DFT results

AgAlO2 in P63/mmc, -1% biaxial strain in the (0001) plane / OFR2 / average volume per atom 10.8 Å^3/atom [experiment: unstrained AgAlO2 (P63/mmc): volume 11.09 Å³/atom (diffraction)]
CoGa₂ intermetallic in P4/mmm, +2% (110) biaxial strain, out-of-plane dimension fixed / DFT (PBEsol) / electron-phonon resistivity at 300 K 11.3 micro-ohm cm
TiV₅ intermetallic in C2/m / DFT (r2SCAN) / average volume per atom 13.9 Å^3/atom
SrAgIn intermetallic in C2/m / DFT (r2SCAN) / electron-phonon coupling constant λ 0.398 / electron mean free path λ (300 K) 7.014 nm
wurtzite BeS in P63mc / DFT (PBEsol) / average volume per atom 14.2 Å^3/atom
Cu₂AlBS₄ in I-4, +0.8% biaxial strain parallel to (001) / HISS / theoretical band gap E_g 3.45 eV
calcium indium oxide Ca₃InO in Pm-3m / DFT (PBEsol) / average volume per atom 22.3 Å^3/atom
silver aluminum sulfide in P3m1, -0.75% biaxial strain parallel to (11-20) / DFT (r2SCAN) / theoretical band gap E_g 2.32 eV [experiment: unstrained AgAlS2 (I-42d): band gap 3.13 eV (single crystal, room-temperature gap)]
cesium rubidium gold phosphide Cs₃RbAu₂P₂ in Pm / DFT (LDA) / directional harmonic mean hole mass ⟨1/m_h*⟩⁻¹ 0.881 m_e
cesium rubidium lithium chloride CsRbLi₄Cl₆ in C2/m / DFT (PBEsol) / static dielectric constant ε_0 12.1
sodium mercury fluoride Na₃HgF₆ in R3, at 16 GPa / hybrid DFT (HSE06) (remark: doubtful: the average over energy may be far from the value at the Fermi level itself, and can even change the other way) / density of electronic states g(E) within roughly 0.2 eV on either side of the Fermi level 0.768 states/eV per atom
Pt4Pb in I4/m / HSE12s / average volume per atom 16.5 Å^3/atom
niobium rhodium antimonide NbRhSb in F-43m / HISS / theoretical band gap E_g 0.00 eV
Ni₂AuCu intermetallic in C2/m / DFT (PBEsol) (remark: doubtful) / density of electronic states g(E) within roughly 0.4 eV on either side of the Fermi level 1.214 states/eV per atom
Co₄HfGa₃ intermetallic in Im-3m / DFT (PBEsol) / B_0 187 GPa
Ti₂Ru₃Ni intermetallic in R-3m / PET-OMat-S (machine-learned potential) / formation enthalpy -0.22 eV per atom
Mg2LaAg2 in I4/mmm / HSE03 / density of electronic states g(E) within roughly 0.2 eV on either side of the Fermi level 0.640 states/eV per atom
KB₂NbO₆ in R-3 / DD-r2SCANH / theoretical E_g^dir 5.826 eV
gallium nitride, under +1.5% shear between [0001] and [1-100] / DFT (PBEsol) / lowest zone-center optical phonon frequency (negative if imaginary) 137.8 cm⁻¹ / mean κ_lat (T = 300 K) 216.2 W/(m·K) / κ_lat ⊥ c at 300 K 218.4 W/(m·K) / phonon thermal conductivity along the c-axis at 300 K 211.9 W/(m·K) / Tr(κ_L)/3 at 300 K with zero isotopic mass variance 294.1 W/(m·K) [experiment: GaN (P63mc): thermal conductivity 2 W/(cm K) (single crystal, 1e+18 carriers per cm³, in the basal plane, 298 K, n-type, laser flash); unstrained GaN (P63mc): thermal conductivity 2 W/(cm K) (approximate), thermal conductivity 200 W/(m K) (along c)]
B2 rhodium aluminide in Pm-3m, +2% biaxial strain parallel to (111) / DFT (r2SCAN) (remark: without LO-TO splitting) / highest Γ-point phonon frequency 305 cm⁻¹
LiAgZnSiSe4 in I-4 / HISS+SOC / theoretical E_g^dir 2.664 eV / directional harmonic mean hole mass ⟨1/m_h*⟩⁻¹ 0.829 m_e / G_H 20.59 GPa / aggregate Young's modulus Y (VRH) 54.31 GPa / elastic stiffness coefficient c11 70.15 GPa / elastic stiffness coefficient c12 46.15 GPa
ordered Sr₀.₅Ca₀.₅O in R-3m / DFT (PBEsol) / lowest zone-center optical phonon frequency (negative if imaginary) 138.4 cm⁻¹ / orientationally averaged electronic relative permittivity ε_r,∞ 3.894 / mean coefficient of linear thermal expansion at T = 300 K 12.64 ppm/°C / in-plane (⊥ c) coefficient of linear thermal expansion at 300 K 13.00 ppm/°C / α_c at 300 K 11.93 ppm/°C / mode-averaged Grüneisen parameter at T = 300 K 1.639
TiVW intermetallic in P3m1 / MACE-MPA-0 (machine-learned potential) / lowest zone-center optical phonon frequency (negative if imaginary) 159.3 cm⁻¹
digallium pentatelluride in I4/m, +2.25% axial strain along [100] at fixed cross-section / hybrid DFT (HSE06) / theoretical band gap E_g 1.65 eV [experiment: Ga2Te5 (I4/m): smallest direct gap 1.36 eV (film, optical absorption corrected for scattering)]
Ba₂OTe in P4/nmm / r2SCAN-L / theoretical E_g^dir 2.038 eV [experiment: band gap 2.93 eV (single crystal, optical absorption edge)]
W₂VMo₃Cr₂ intermetallic in I4mm / DFT (r2SCAN) / formation enthalpy 0.05 eV per atom
GaAl₂P₂As in I-4m2 / r2SCAN+D3(BJ) / theoretical E_g^dir 2.067 eV
TaNi₂Pb intermetallic in Fm-3m / DFT (PBEsol) (remark: without LO-TO splitting) / highest Γ-point phonon frequency 158 cm⁻¹
yttrium zirconium indium nitride Y₂ZrInN in P4/mmm / hybrid DFT (HSE06) / density of electronic states g(E) within roughly 0.2 eV on either side of the Fermi level 0.513 states/eV per atom
silver indium bismuth iodide AgIn₂BiI₆ in R3 / vdW-DF3-opt2 / formation enthalpy -0.65 eV per atom
BCT-zinc oxide / MS-B86bl / theoretical band gap E_g 0.89 eV [experiment: ZnO (P63mc): band gap 3.3 eV (298 K)]
SrTaIr intermetallic in P4/nmm / hybrid DFT (HSE06) / formation enthalpy -0.43 eV per atom